First-principles data

| crystal | symmetry | system | method | cell volume per atom [A^3/atom] | experiment |
|---|---|---|---|---|---|
| TiWNi<sub>4</sub> intermetallic | F-43m | - | PET-OMat-S (machine-learned potential) | 12 | - |
| SnSiO<sub>4</sub> | C2 | -3% [001] uniaxial strain | PET-OMat-S (machine-learned potential) | 18 | - |
| TaCu intermetallic | P4/mmm | - | PET-OMAD-S (machine-learned potential) | 14 | - |
| indium scandium oxide InScO<sub>3</sub> | C2/m | - | DFT (LDA) | 12 | - |
| hafnium zirconium niobium oxide Hf<sub>2</sub>ZrNbO<sub>8</sub> | Pmm2 | (001) in-plane biaxial strain of +2% | PET-OMAD-S (machine-learned potential) | 11 | - |
| Hf<sub>2</sub>S<sub>3</sub>O | P2<sub>1</sub> | (100) in-plane biaxial strain of -2.4% | DFT-PBE | 19 | - |
| niobium oxide Nb<sub>2</sub>O<sub>5</sub> | I4/mmm | - | DFT-PBEsol | 19 | Nb2O5 (C2/c): volume 11.91 Å³/atom (diffraction) |
| hafnium titanium silicide HfTiSi<sub>2</sub> | P2<sub>1</sub>/m | +2% [010] uniaxial strain | DFT (LDA) | 16 | - |
| CuAu-ordered AlGaN<sub>2</sub> | - | - | DFT-PBEsol | 11 | - |
| AgAu<sub>2</sub>Sn intermetallic | F-43m | - | MACE-MPA-0 (machine-learned potential) | 20 | - |
| Ge<sub>4</sub>SSe<sub>3</sub> | Pm | - | rev-vdW-DF2 | 23 | - |
| EuYNi2B8 | I4/mmm | - | PBE+U | 10 | - |
| tin sulfide SnS | Cmce | - | DFT (LDA) | 24 | SnS (Pnma): volume 24.54 Å³/atom (diffraction) |
| zirconium tantalum carbide ZrTa<sub>5</sub>C<sub>6</sub> | P-3m1 | (0001) in-plane biaxial strain of -1% | DFT-PBE | 11 | - |
| lanthanum lutetium oxide LaLuO<sub>3</sub> | P3m1 | +2% [0001] uniaxial strain | DFT-PBEsol | 14 | - |
| bismuth niobium oxide BiNbO<sub>4</sub> | P-4m2 | - | DFT-PBE | 13 | BiNbO4 (P-1): volume 13.55 Å³/atom (diffraction) |